First-principles data

When Pt1 S1 (P4<sub>2</sub>/m) (+1.5% biaxial strain in the (001) plane, other dimensions held) is calculated with GFN1-xTB (tight binding), the strain energy is 7.331 meV per atom and the avg. in-plane stress (+ = tension) is 4.239 GPa.
When Mn1 Na1 Sb1 (P4/nmm) is measured, the ordered moment is 4.08 μB (for Mn, at 24 K, by neutron diffraction). We ran PBEsol on Mn1 Na1 Sb1 (P4/nmm) (remark: not the ground state) and found that its density of electronic states g(E) within roughly 0.2 eV on either side of the Fermi level is 0.654 states/eV per atom, its spin polarisation in the vicinity of the Fermi level is -29.68 % and its largest atomic spin magnetic moment is 3.872 μB.